{"formula": "Sn₂GeSiO₈", "sg": "Cmm2", "case": "Nb replacing Sn (Nb_Sn) (site 2 of 2), 1 out of 8", "xc": "DFT-PBEsol", "lattice constant a [Å]": 6.393, "lattice constant b [Å]": 6.417, "lattice constant c [Å]": 6.029, "mean distance from the doped site to its 6 nearest neighbours [Å]": 2.029, "change in volume per atom [%]": -0.089}
{"formula": "Fe₄Ni", "sg": "C2/m", "xc": "DFT-PBEsol", "lattice constant a [Å]": 11.56, "lattice constant b [Å]": 3.956, "lattice constant c [Å]": 2.413, "density [g/cm³]": 8.563, "mean distance to the nearest neighbour [Å]": 2.409, "β of the conventional cell [°]": 97.71}
{"formula": "Sb₂SeTe₂", "case": "2D sheet", "xc": "DFT-PBE", "lattice constant a [Å]": 4.229, "height between the outermost atoms [Å]": 7.285}
{"formula": "chalcopyrite Ga₂PAs", "xc": "DFT-PBEsol", "lattice constant a [Å]": 5.548, "lattice constant c [Å]": 11.09, "density [g/cm³]": 4.777, "mean distance to the nearest neighbour [Å]": 2.382, "mean distance from As to its 4 nearest neighbours [Å]": 2.443}
{"formula": "Ti₂CSi", "sg": "Pmm2", "case": "+0.8% biaxial strain in the (001) plane, indexed on the ordered cell", "xc": "DFT-PBEsol", "lattice constant a [Å]": 2.820, "lattice constant b [Å]": 2.980, "lattice constant c [Å]": 6.390}
{"formula": "SnS2", "sg": "I41/amd", "case": "Bi substituting for Sn, 1 in 8", "xc": "DFT-PBE", "lattice constant a [Å]": 7.498, "lattice constant c [Å]": 10.64, "mean distance from the doped site to its 6 nearest neighbours [Å]": 2.758, "change in volume per atom [%]": 2.010}
{"formula": "TaP", "sg": "I4₁md", "xc": "DFT-PBEsol", "lattice constant a [Å]": 3.313, "lattice constant c [Å]": 11.30, "density [g/cm³]": 11.35, "mean distance to the nearest neighbour [Å]": 2.514, "mean distance from Ta to its 6 nearest neighbours [Å]": 2.519, "experiment": "a = 3.319, c = 11.341 Å (NbAs type), density = 11.143 g/cm³ (X-ray)"}
{"formula": "GaAlPAs", "sg": "Pmm2", "xc": "DFT-PBEsol", "lattice constant a [Å]": 3.931, "lattice constant b [Å]": 3.933, "lattice constant c [Å]": 5.558}
{"formula": "Al₃As₂P", "sg": "P3m1", "case": "Fe replacing Al (Fe_Al) (next to 3 As and 1 P), 1 out of 12", "xc": "DFT-r2SCAN", "lattice constant a [Å]": 3.963, "lattice constant c [Å]": 9.707, "mean distance from the doped site to its 4 nearest neighbours [Å]": 2.408, "change in volume per atom [%]": -0.177}
{"formula": "WSTe", "sg": "Pm", "xc": "PBE+D3(BJ)", "lattice constant a [Å]": 5.894, "lattice constant b [Å]": 3.309, "lattice constant c [Å]": 13.13, "density [g/cm³]": 8.908, "mean distance to the nearest neighbour [Å]": 2.538, "β of the conventional cell [°]": 90.28}
{"formula": "CoNiSi₄", "sg": "R3̄m", "case": "Ru replacing Co (Ru_Co), 1 out of 4", "xc": "DFT-PBEsol", "lattice constant a [Å]": 3.803, "lattice constant c [Å]": 18.64, "mean distance from the doped site to its 8 nearest neighbours [Å]": 2.384, "change in volume per atom [%]": 2.533}
{"formula": "PtNi2", "sg": "P-3m1", "case": "under -3% of biaxial strain in the (0001) plane ({111} on the underlying cubic axes)", "xc": "DFT-PBEsol", "lattice constant a [Å]": 2.550, "lattice constant c [Å]": 6.291}
{"formula": "SnSi₅Ge₆", "sg": "Pm", "case": "B replacing Si (B_Si) (site 4 of 5), 1 out of 10", "xc": "DFT-r2SCAN", "lattice constant a [Å]": 6.858, "lattice constant b [Å]": 3.897, "lattice constant c [Å]": 9.716, "mean distance from the doped site to its 4 nearest neighbours [Å]": 2.164, "change in volume per atom [%]": -3.424}
{"formula": "TiW₇", "sg": "Cmmm", "case": "Ta replacing W (Ta_W) (site 1 of 4), 3.57% Ta-doped", "xc": "DFT-r2SCAN", "lattice constant a [Å]": 3.169, "lattice constant b [Å]": 4.500, "lattice constant c [Å]": 17.91, "mean distance from the doped site to its 8 nearest neighbours [Å]": 2.756, "change in volume per atom [%]": 0.302}
{"formula": "SnSi₇", "sg": "P4̄m2", "case": "B replacing Si (B_Si) (site 2 of 4), 1 out of 28", "xc": "DFT-r2SCAN", "lattice constant a [Å]": 3.883, "lattice constant c [Å]": 11.19, "mean distance from the doped site to its 4 nearest neighbours [Å]": 2.096, "change in volume per atom [%]": -2.771}
{"formula": "WMoSe₃Te", "sg": "P3m1", "xc": "PBE+D3(BJ)", "lattice constant a [Å]": 3.332, "lattice constant c [Å]": 25.99}
{"formula": "WGeSi", "sg": "I4mm", "xc": "DFT-PBEsol", "lattice constant a [Å]": 3.256, "lattice constant c [Å]": 8.006}
{"formula": "corundum-type Rh₂O₃", "case": "P replacing O (P_O), 16.7% P-doped", "xc": "DFT-PBE", "lattice constant a [Å]": 5.343, "lattice constant c [Å]": 14.54, "mean distance from the doped site to its 4 nearest neighbours [Å]": 2.185, "change in volume per atom [%]": 9.517}
{"formula": "InGa₅As₆", "sg": "Pmm2", "case": "Si replacing Ga (Si_Ga) (site 1 of 3), 1 out of 10", "xc": "DFT-PBEsol", "lattice constant a [Å]": 4.083, "lattice constant b [Å]": 12.29, "lattice constant c [Å]": 5.715, "mean distance from the doped site to its 4 nearest neighbours [Å]": 2.417, "change in volume per atom [%]": 0.424}
{"formula": "Mg₂SSe", "sg": "P4/mmm", "xc": "DFT-r2SCAN", "lattice constant a [Å]": 3.773, "lattice constant c [Å]": 5.330, "density [g/cm³]": 3.494, "mean distance to the nearest neighbour [Å]": 2.665, "shortest distance between two atoms [Å]": 2.665}
{"formula": "Ta₄CN", "sg": "P3̄m1", "xc": "DFT-PBEsol", "lattice constant a [Å]": 3.094, "lattice constant c [Å]": 9.710}
{"formula": "AlGaP₂", "sg": "P4̄m2", "case": "Mg replacing Ga (Mg_Ga) (site 1 of 2), 1 out of 6", "xc": "DFT-PBE", "lattice constant a [Å]": 3.888, "lattice constant c [Å]": 16.80, "mean distance from the doped site to its 4 nearest neighbours [Å]": 2.511, "change in volume per atom [%]": 1.468}
{"formula": "rock-salt ScSe", "sg": "Fm3̄m", "xc": "DFT-PBEsol", "lattice constant a [Å]": 5.393, "density [g/cm³]": 5.248, "mean distance to the nearest neighbour [Å]": 2.696, "shortest distance between two atoms [Å]": 2.696, "experiment": "a = 5.437 Å (diffraction)"}
{"formula": "defect chalcopyrite CdAl₂Te₄", "sg": "I4̄", "xc": "DFT-PBEsol", "lattice constant a [Å]": 6.125, "lattice constant c [Å]": 11.78, "density [g/cm³]": 5.085, "mean distance to the nearest neighbour [Å]": 2.658, "mean distance from Al to its 4 nearest neighbours [Å]": 2.636, "experiment": "a = 6.011, c = 12.21 Å (defect chalcopyrite (uncertain), 298 K), density = 5.1 g/cm³ (defect chalcopyrite (uncertain))"}